Simulation summary

CoCuP2Y in I-4m2
functional: DFT-PBE
lattice constant a: 3.865 Å
lattice constant c: 9.686 Å
density: 6.273 g/cm³
mean distance to the nearest neighbour: 2.434 Å
shortest distance between two atoms: 2.299 Å

Co3Ge2 in P-6m2
functional: PET-OMat-S (machine-learned potential)
volume: 13.0 Å³/atom

zinc-blende AlP in F-43m, (110) surface, 5.8 Å film
functional: HSE06@PBE
calculated band gap: 1.12 eV
expt.: bulk AlP (F-43m): band gap 2.5 eV (4 K, excitonic edge of the indirect gap)

ordered NiGe0.5Si0.5 in Pmn21
functional: PET-OMat-S (machine-learned potential)
bulk modulus: 148 GPa